Computed values

crystal & space group & system & observed & functional & remark & result \\
\hline
trigonal AlB$_{7}$N$_{8}$ & P3m1, No. 156 & (0001) biaxial strain, ε = +1% & - & PBEsol & - & total energy per atom referenced to zero strain 3.367 meV atom⁻¹; average in-plane normal stress (+ tensile, − compressive) 8.690 GPa \\
orthorhombic MgGeF$_{4}$ & Amm2, No. 38 & - & - & PBEsol & - & formation energy per atom -2.62 eV atom⁻¹ \\
ZrTiAg & P4/nmm & - & - & r2SCAN & - & intrinsic resistivity at 300 K 31.4 μΩ cm \\
orthorhombic AuAlS$_{2}$ & Pccm, No. 49 & - & - & MACE-MPA-0+D3(BJ) (machine-learned potential) & - & formation energy per atom -0.73 eV atom⁻¹ \\
monoclinic Sc$_{2}$InAl$_{2}$N$_{5}$ & C2/m, No. 12 & - & - & PBEsol & - & minimum optical phonon frequency ω$_{min}$ at the Γ point (imaginary modes negative) 160.7 cm^-1; average ε$_{∞}$ 7.871; n$_{∞}$ (orientational average) 2.805 \\
ilmenite nickel titanium oxide & R$\bar{3}$, No. 148 & -1% [0001] uniaxial strain & unstrained NiTiO3 (R-3): volume = 10.11 Å³/atom (diffraction) & rigid-ion Morse (force field) & not the ground state & mean atomic volume 10.3 Å³ per atom \\
tetragonal W$_{5}$Nb$_{3}$ & P$\bar{4}$m2, No. 115 & - & - & PBEsol & - & mean atomic volume 16.7 Å³ per atom \\
hexagonal TaNiCo & P6$_{3}$/mmc, No. 194 & using the TaIrCo cell parameters & - & LDA & - & magnetization M 0.00 μB/atom \\